crystal, symmetry, functional, V/N [Å3/atom], lab value
BaUO₆PF, "P2₁/c, #14", DFT-r2SCAN, 15.1, "volume 14.86 Å³/atom (193 K, diffraction)"
Tl3Bi2InTe6, C2/m, r2SCAN+rVV10, 33.8, -
Sr2Ni3PtGe4, P-4m2, DFT-r2SCAN, 17.8, -
Pd₁₂BaB₆, "R3̄m, #166", DFT-r2SCAN, 13.8, -
C2H8Br2Si2, Pbca, r2SCAN+rVV10, 13.7, "volume 14.41 Å³/atom (195 K, diffraction)"
CaSr₁₀Ba₆, "P3̄1m, #162", DFT-r2SCAN, 59.6, -
YPd7Sb2, I4/mmm, DFT-r2SCAN, 18.5, -
Ca₄SbBr₅, "C2/m, #12", r2SCAN+rVV10, 32.5, -
In₂Ca₃As₄, "C2/c, #15", r2SCAN+rVV10, 26.5, -
NiTa₅, "C2/m, #12", DFT-r2SCAN, 16.9, -
C16H18Br2N2NiO2S4, P-1, r2SCAN+rVV10, 11.8, "volume 12.59 Å³/atom (293 K, diffraction)"
RbCoIrS3, P21/m, DFT-r2SCAN, 21.3, -